BaCdGaF<sub>7</sub> (space group C2/c), temperature: 300 / Boltzmann equation in r2SCAN / direction-averaged lattice contribution to the thermal conductivity at 300 K from Boltzmann transport theory at the r2SCAN level 0.85 W m⁻¹ K⁻¹ / lattice thermal conductivity along the least conductive direction at 300 K (BTE, r2SCAN) 0.75 W m⁻¹ K⁻¹ / κ<sub>ph</sub> anisotropy ratio (max/min, 300 K, r2SCAN-BTE) 1.21 / r2SCAN average phonon linewidth-to-frequency ratio at 300 K 7.1 % / proportion of the phonon thermal conductivity due to interband tunnelling at 300 K in r2SCAN 56 %
Rb2BaSnTe4 (space group P21/c), temperature: 300 / Boltzmann equation in r2SCAN+rVV10 / direction-averaged lattice contribution to the thermal conductivity at 300 K from Boltzmann transport theory at the r2SCAN level 0.26 W m⁻¹ K⁻¹ / lattice thermal conductivity along the least conductive direction at 300 K (BTE, r2SCAN) 0.24 W m⁻¹ K⁻¹ / κ<sub>ph</sub> anisotropy ratio (max/min, 300 K, r2SCAN-BTE) 1.28 / r2SCAN+vdW average phonon linewidth-to-frequency ratio at 300 K 5.7 % / wave-like tunneling fraction of the lattice thermal conductivity at 300 K from r2SCAN with van der Waals corrections 52 %
Y<sub>2</sub>CF<sub>2</sub> (space group P-3m1), temperature: 300, grain: 20 / Boltzmann equation in r2SCAN / direction-averaged lattice contribution to the thermal conductivity at 300 K from Boltzmann transport theory at the r2SCAN level 7.62 W m⁻¹ K⁻¹ / lattice thermal conductivity along the least conductive direction at 300 K (BTE, r2SCAN) 5.44 W m⁻¹ K⁻¹ / κ<sub>ph</sub> anisotropy ratio (max/min, 300 K, r2SCAN-BTE) 1.60 / mean relative phonon linewidth at 300 K (BTE, r2SCAN) 2.20 % / fraction of the phonon thermal conductivity carried by interband tunneling at 300 K (r2SCAN BTE) 3.00 % / average lattice thermal conductivity at 300 K for a grain size of 20 nm (r2SCAN) 3.8 W m⁻¹ K⁻¹
NaAlO<sub>2</sub> (space group P6<sub>3</sub>/mmc), temperature: 300, grain: 20 / Boltzmann equation in r2SCAN / direction-averaged lattice contribution to the thermal conductivity at 300 K from Boltzmann transport theory at the r2SCAN level 21.84 W m⁻¹ K⁻¹ / lattice thermal conductivity along the least conductive direction at 300 K (BTE, r2SCAN) 13.17 W m⁻¹ K⁻¹ / κ<sub>ph</sub> anisotropy ratio (max/min, 300 K, r2SCAN-BTE) 1.99 / mean relative phonon linewidth at 300 K (BTE, r2SCAN) 1.11 % / fraction of the phonon thermal conductivity carried by interband tunneling at 300 K (r2SCAN BTE) 1.44 % / average lattice thermal conductivity at 300 K for a grain size of 20 nm (r2SCAN) 11.5 W m⁻¹ K⁻¹
BiGeTe<sub>3</sub> (space group Cmc2<sub>1</sub>), temperature: 300 / Boltzmann equation in r2SCAN+rVV10 / direction-averaged lattice contribution to the thermal conductivity at 300 K from Boltzmann transport theory at the r2SCAN level 2.00 W m⁻¹ K⁻¹ / lattice thermal conductivity along the least conductive direction at 300 K (BTE, r2SCAN) 0.80 W m⁻¹ K⁻¹ / κ<sub>ph</sub> anisotropy ratio (max/min, 300 K, r2SCAN-BTE) 3.39 / mean relative phonon linewidth at 300 K (BTE, r2SCAN) 1.37 % / fraction of the phonon thermal conductivity carried by interband tunneling at 300 K (r2SCAN BTE) 4.35 %
α-LiAlO<sub>2</sub>, temperature: 300 / Boltzmann equation in r2SCAN / direction-averaged lattice contribution to the thermal conductivity at 300 K from Boltzmann transport theory at the r2SCAN level 24.03 W m⁻¹ K⁻¹ / lattice thermal conductivity along the least conductive direction at 300 K (r2SCAN) 10.9 W m⁻¹ K⁻¹ / κ<sub>ph</sub> anisotropy ratio (max/min, 300 K, r2SCAN-BTE) 2.80 / mean relative phonon linewidth at 300 K (BTE, r2SCAN) 1.40 % / fraction of the phonon thermal conductivity carried by interband tunneling at 300 K (r2SCAN BTE) 2.00 % [observed: LiAlO2 (P41212): thermal conductivity = 13.5 W/(m K) (300 K, experimental value quoted from Ortiz et al.)]
Mo2CF2 (space group P-3m1), temperature: 300 / Boltzmann equation in r2SCAN+D4 (remark: without scattering by spins) / direction-averaged lattice contribution to the thermal conductivity at 300 K from Boltzmann transport theory at the r2SCAN level 10.65 W m⁻¹ K⁻¹ / lowest directional κ<sub>L</sub> at 300 K (r2SCAN+vdW) 2.90 W m⁻¹ K⁻¹ / κ<sub>ph</sub> anisotropy ratio (max/min, 300 K, r2SCAN-BTE) 5.01
RaCd<sub>2</sub>Sb<sub>2</sub> (space group Pnma), temperature: 300 / Boltzmann equation in r2SCAN+rVV10 / direction-averaged lattice contribution to the thermal conductivity at 300 K from Boltzmann transport theory at the r2SCAN level 0.82 W m⁻¹ K⁻¹ / lattice thermal conductivity along the least conductive direction at 300 K (BTE, r2SCAN) 0.59 W m⁻¹ K⁻¹ / κ<sub>ph</sub> anisotropy ratio (max/min, 300 K, r2SCAN-BTE) 1.98 / mean relative phonon linewidth at 300 K (BTE, r2SCAN) 3.23 % / fraction of the phonon thermal conductivity carried by interband tunneling at 300 K (r2SCAN BTE) 14.46 %